First-principles data

Calculations on NbSiC2 (space group R3m, #160) with DFT-PBEsol yield an atomic volume of 12.1 Å³ per atom.

Calculations on GeIn2Sb2Te7 (space group P3m1, #156) with DFT (LDA) yield an atomic volume of 29.0 Å³ per atom.

Calculations on ordered In0.25Ga0.25Al0.5Sb (space group Pmm2, #25) with DFT (LDA) yield an atomic volume of 29.4 Å³ per atom.

With DFT-r2SCAN, we obtain for ordered K0.5Na1.5Ga3 (space group I4mm, #107) (at 4.5 GPa) an atomic volume of 21.6 Å³ per atom.

With PET-OMAD-S+D3(BJ) (machine-learned potential), we obtain for CdSiNSb (space group P3m1, #156) (at 1 GPa) an atomic volume of 19.8 Å³ per atom.

Calculations on FeCo2Pt (space group Cm, #8) (+1.5% uniaxial strain along [001]) with DFT-PBE yield an atomic volume of 12.6 Å³ per atom.

Calculations on Bi2ZrWO8 (space group C2) (-1.2% biaxial strain in the (010) plane) with DFT-PBEsol yield an atomic volume of 13.1 Å³ per atom.

With CHGNet 0.3.0 (machine-learned potential), we obtain for La2ScAlO6 (space group P4/mmm, #123) (at 6 GPa) an atomic volume of 11.9 Å³ per atom.

With DFT-PBE, we obtain for SrAl3Ga (space group Cccm, #66) an atomic volume of 22.3 Å³ per atom.

With DFT-r2SCAN, we obtain for MoRu3 (space group P3m1, #156) an atomic volume of 14.1 Å³ per atom.

Calculations on SrTiO3 (space group Amm2, #38) with rigid-ion Morse (force field) (remark: doubtful) yield an atomic volume of 12.1 Å³ per atom. Measurements on SrTiO3 (Pm-3m) find a volume of 11.91 Å³/atom (diffraction).

With PBE+U, we obtain for Ba3Nb2VO9 (space group P-3m1, #164) an atomic volume of 14.2 Å³ per atom.

Calculations on NbWO4 (space group Cmmm) (at 4 GPa) with DFT-PBEsol yield an atomic volume of 11.2 Å³ per atom.

With PBE+U, we obtain for EuRhTl2Si2 (space group Imma) an atomic volume of 24.5 Å³ per atom.

With MACE-MPA-0 (machine-learned potential), we obtain for Al3PAs2 (space group P3m1) an atomic volume of 22.4 Å³ per atom.

With DFT (LDA), we obtain for Ge2Si3C3Sn2 (space group R3m) (-2% biaxial strain in the (0001) plane) an atomic volume of 15.5 Å³ per atom.

Calculations on GaAlNP (space group P3m1) (-2% biaxial strain in the (10-10) plane) with DFT-PBEsol yield an atomic volume of 15.1 Å³ per atom.

Calculations on θ-TaN (-1% biaxial strain in the (0001) plane) with DFT-PBEsol yield an atomic volume of 10.5 Å³ per atom. In experiments on unstrained TaN (P-6m2), the volume is 10.78 Å³/atom (diffraction).

Calculations on bismoclite (BiOCl) with DFT-PBE yield an atomic volume of 20.4 Å³ per atom. In the lab, BiOCl (P4/nmm) shows a volume of 18.59 Å³/atom (diffraction).

With rev-vdW-DF2, we obtain for ordered SnS0.75Te1.25 (space group Pm, #6) an atomic volume of 28.3 Å³ per atom.

With MACE-MPA-0 (machine-learned potential), we obtain for Cr2AlB2 (space group Cmmm, #65) an atomic volume of 9.5 Å³ per atom.

With DFT-r2SCAN, we obtain for TlGaSTe (space group Fmmm) an atomic volume of 27.3 Å³ per atom.

Calculations on NbMoSe3Te (space group P3m1) (+1.6% biaxial strain in the (0001) plane) with PBE+D3(BJ) yield an atomic volume of 22.0 Å³ per atom.

Calculations on rock-salt YSb (space group Fm-3m) with optB86b-vdW yield an atomic volume of 29.2 Å³ per atom. When YSb (Fm-3m) is measured, the volume is 29.28 Å³/atom (diffraction).

Calculations on BiGaN2 (space group R-3m, #166) with DFT-PBEsol yield an atomic volume of 12.9 Å³ per atom.

With SevenNet-l3i5 (machine-learned potential), we obtain for BiTiO3 (space group R3m, #160) an atomic volume of 13.2 Å³ per atom.

With PET-OMAD-S (machine-learned potential), we obtain for ordered Ge0.125Si0.875 (space group R3m, #160) (-3% biaxial strain in the (0001) plane) an atomic volume of 19.4 Å³ per atom.

Calculations on Sn2OF2 (space group C2/m, #12) (+0.5% biaxial strain in the (001) plane) with DFT (LDA) yield an atomic volume of 17.0 Å³ per atom. Measurements on unstrained Sn2OF2 (C2/m) find a volume of 18.87 Å³/atom (diffraction).

With r²SCAN+D3(BJ), we obtain for AlB3N4 (space group Imm2, #44) (at 1 GPa) an atomic volume of 10.0 Å³ per atom.

Calculations on HfGeSi4N8 (space group Pm, #6) (+1.2% biaxial strain in the (001) plane) with SevenNet-l3i5 (machine-learned potential) yield an atomic volume of 12.2 Å³ per atom.

Calculations on PbZn5S3Se3 (space group P3m1) with DFT-PBE yield an atomic volume of 24.0 Å³ per atom.

With DFT-r2SCAN, we obtain for HfTi3Si4 (space group Pm) an atomic volume of 15.3 Å³ per atom.